Calculated properties

* rutile SnO2 in P42/mnm, +3.6% biaxial strain in the (110) plane: PET-OMAD-S (machine-learned potential) mean atomic volume 13 Å³ per atom; vs experiment: unstrained SnO2 (P42/mnm): volume = 11.92 Å³/atom (diffraction)
* La4ZrPb3O4 in I4mm: GAM mean atomic volume 26 Å³ per atom
* PbCd3SSe3 in Pmm2: DFT (PBEsol) mean atomic volume 30 Å³ per atom
* OsSbS in P21/c: DFT (PBEsol) mean atomic volume 18 Å³ per atom
* Au3Cu in Pm-3m, uniaxial [111] strain of -3%: r2SCAN+D3(BJ) mean atomic volume 16 Å³ per atom; vs experiment: unstrained Au3Cu (Pm-3m): volume = 15.76 Å³/atom (diffraction)
* ScZrRuFe in F-43m: PET-OMat-S (machine-learned potential) mean atomic volume 16 Å³ per atom
* AlB3N4 in P-4m2: CHGNet 0.3.0 (machine-learned potential) mean atomic volume 7 Å³ per atom
* Hf3Fe2Ni in P4/mmm, uniaxial [100] strain of +3%: WC mean atomic volume 15 Å³ per atom
* NbAl3 in P63/mmc: PET-OMat-S (machine-learned potential) mean atomic volume 16 Å³ per atom
* La2GaSi3 in Pmm2: r2SCAN meta-GGA mean atomic volume 22 Å³ per atom
* SbTeBr in P21/m: rVV10 mean atomic volume 35 Å³ per atom
* Li4CuNI2 in Immm: PBEsol+U mean atomic volume 19 Å³ per atom
* ordered Ga0.6In0.4Bi in I-4m2, biaxially strained by +1.6% in the (100) plane: PET-OMat-S (machine-learned potential) mean atomic volume 37 Å³ per atom
* WMo8 in I4/mmm: HSE06 hybrid DFT mean atomic volume 15 Å³ per atom
* Ca4HgO5 in I4/m: SevenNet-0 (machine-learned potential) mean atomic volume 14 Å³ per atom
* YHgNS in R-3m: rVV10 mean atomic volume 20 Å³ per atom
* Ni3SnN in Pm-3m: optB88-vdW mean atomic volume 12 Å³ per atom
* ordered In0.5Ga0.5P in P3m1: DFT-LDA mean atomic volume 22 Å³ per atom
* GaAl3As2BiSb in Cm: PET-OMat-S (machine-learned potential) mean atomic volume 27 Å³ per atom
* ZrPtCuAl in F-43m: HISS mean atomic volume 16 Å³ per atom
* Co2Fe in C2/c: EAM (force field) mean atomic volume 11 Å³ per atom
* InAl2BP4 in R3m: mBEEF mean atomic volume 19 Å³ per atom
* V2Ni2PtPd in Pmm2, -1.5% biaxial strain in the (100) plane: r2SCAN+SOC mean atomic volume 13 Å³ per atom
* Hg3Mg3Se5Te in P3m1: DFT (PBEsol) mean atomic volume 29 Å³ per atom